{"compound": "MoSSe", "space_group": "No. 187", "system": "-1% uniaxial strain along [0001]", "method": "SevenNet-l3i5+D3(BJ) (machine-learned potential)", "softest optical mode frequency at q = 0 (negative if unstable) [cm⁻¹]": 18.84}
{"compound": "MgNi2O4", "space_group": "No. 70", "method": "SCAN", "remark": "not the ground state", "density of states N(E) averaged over approximately E_F ± 0.4 eV [states/eV per atom]": 0.217, "largest local spin magnetic moment μ_spin [Bohr magnetons]": 0.932}
{"compound": "CaSO4", "space_group": "No. 216", "system": "+1% uniaxial strain along [001], other dimensions held", "method": "PBE", "total energy per atom referenced to zero strain [meV/atom]": 0.409, "uniaxial stress σ (positive in tension) [GPa]": 0.489}
{"compound": "MoPAs", "space_group": "No. 36", "system": "+2.4% uniaxial strain along [100]", "method": "LDA", "density of states N(E) averaged over approximately E_F ± 0.2 eV [states/eV per atom]": 0.205}
{"compound": "TiSiO4", "space_group": "No. 150", "method": "rigid-ion Morse (force field)", "volume [Å^3/atom]": 18.8}
{"compound": "AgSn", "space_group": "P63/mmc", "method": "PBEsol", "remark": "doubtful", "average band velocity magnitude at E_F [10⁵ m/s]": 10.99}
{"compound": "ordered Zr0.5Ti0.5Ge", "space_group": "No. 59", "system": "at 6 GPa", "method": "PBE", "density of states N(E) averaged over approximately E_F ± 0.2 eV [states/eV per atom]": 0.373}
{"compound": "ordered K0.5Na0.5Cl", "space_group": "No. 164", "system": "-0.75% biaxial strain in the (0001) plane", "method": "TASK", "conduction-band effective mass [m_0]": 0.49}
{"compound": "LiAg2Ga", "space_group": "No. 225", "method": "PBEsol", "ΔE_f [eV per atom]": -0.25}
{"compound": "ZrSnTe4", "space_group": "No. 115", "method": "PBE", "volume [Å^3/atom]": 33.0}
{"compound": "LiNbO3-type ZnSnO3", "method": "PBEsol", "volume [Å^3/atom]": 11.3}
{"compound": "2H-WSSe", "space_group": "P63mc", "measured": "WSSe (alloy, P63/mmc): optical gap 1.77 eV (1 layer, micro-photoluminescence peak)", "method": "HSE06", "calculated E_g^dir [eV]": 2.247}